First-principles data

crystal; space group; method; ε_∞ (r2SCAN); experimental value
Al4F22H8N2Rb3Ta; P1; r2SCAN; 1.95; -
C2O6Sr2; Cmmm; r2SCAN; 2.60; -
Ga3O7V; C2; r2SCAN; 4.21; -
CaO4RbV; P2_1/m; r2SCAN; 2.80; -
diboron trioxide (B2O3); P3_2; r2SCAN; 2.92; -
NiS4W; Ibam; r2SCAN; 5.91; -
LaF3; Pnma; r2SCAN; 2.68; -
BaO6SrTaY; P2_1; r2SCAN; 4.16; -
trigermanium tetranitride (Ge3N4); Cmmm; r2SCAN; 6.40; -
Al7O2F17; C2; r2SCAN; 2.14; -
thortveitite (Sc2Si2O7); C2/m; r2SCAN; 3.33; -
berlinite (aluminium orthophosphate); -; r2SCAN; 2.32; electronic permittivity 2.35 (along c, optical value quoted from Weber's handbook)
InKSe2; I4/mcm; r2SCAN; 5.40; -
LuB3O6; Ibam; r2SCAN; 3.10; -
S6Sb2Si3; P-1; r2SCAN; 5.53; -
CaTi2O4-type magnesium aluminium oxide; -; r2SCAN; 3.09; MgAl2O4 (Fd-3m): electronic permittivity 3 (from n squared)
YSiBO5; C2/c; r2SCAN; 3.53; -
Na2ZnOF2; Cmc21; r2SCAN; 2.23; -
magnesium metasilicate perovskite; -; r2SCAN; 3.18; MgSiO3 (Pbca): electronic permittivity 2.76 (along a, 60 K, polarised infrared reflectance)
bismuthyl fluoride (BiOF); I-4; r2SCAN; 3.74; -
BiHg3SeS3Br; P63mc; r2SCAN; 7.66; -
copper(I) orthovanadate (Cu3VO4); I-42m; r2SCAN; 10.21; -
KCN; Cc; r2SCAN; 2.02; -
K2SnTe3; Cmce; r2SCAN; 6.37; -